Crystal & Space group & Case & experiment & Functional & Remark & Result \\
\hline
ordered AgBa0.5Sr0.5Sb & P-4m2 & - & - & r²SCAN & - & hole mass (harmonic mean over directions) 0.320 m_e \\
YSc2InN4 & Pmm2 & -1% biaxial strain in the (010) plane & - & PBEsol & - & calculated smallest direct gap 0.660 eV \\
CsYSeTe & R3m & - & - & HSE06 & - & calculated band gap 2.09 eV \\
PtTe5 & Cmmm & - & - & optB88-vdW & without LO-TO splitting & highest zone-center phonon frequency 157 cm-1 \\
MgYScAu2 & I-4m2 & - & - & AM05 & - & calculated band gap 0.00 eV \\
tetragonal YC2 & I4/mmm & +1% uniaxial strain along [110] & - & PBEsol & without LO-TO splitting & highest zone-center phonon frequency 1649 cm-1 \\
BaSi2 & P6/mmm & -3% biaxial strain in the (11-20) plane, other dimensions held & BaSi2 (orthorhombic, Pnma): highest zone-centre phonon 486 cm⁻¹ (film, Raman microscopy) & SevenNet-0 (machine-learned potential) & without LO-TO splitting & highest zone-center phonon frequency 280 cm-1 \\
Cd2SnSiAsSb3 & P1 & - & - & PET-OMat-S (machine-learned potential) & - & transverse speed of sound in a polycrystal 1.932 km/s; elastic Debye temperature 202.1 K \\
L12 TiCo3 & Pm-3m & +1.2% biaxial strain in the (110) plane & - & LAK & doubtful & density of states within about 0.2 eV of the Fermi level 0.676 states/eV per atom; mean Fermi velocity 2.962 10⁵ m/s; spin polarisation near the Fermi level -91.60 %; largest spin moment on one atom 1.439 μB \\
Co2PtNiAlSi & I212121 & -1.5% biaxial strain in the (100) plane, other dimensions held & - & PBEsol & - & density of states within about 0.4 eV of the Fermi level 0.951 states/eV per atom; energy relative to the unstrained cell 7.671 meV/atom; mean in-plane stress, positive in tension -6.498 GPa \\
MgRhZn & Amm2 & +3% biaxial strain in the (100) plane & - & r²SCAN & - & lattice constant a 4.175 Å; lattice constant b 3.187 Å; lattice constant c 13.65 Å; density 7.043 g/cm³; mean distance to the nearest neighbour 2.669 Å; shortest distance from Zn to its first shell of neighbours 2.653 Å \\
AgLaYAl & F-43m & - & - & MACE-MPA-0 (machine-learned potential) & - & formation energy -0.32 eV/atom \\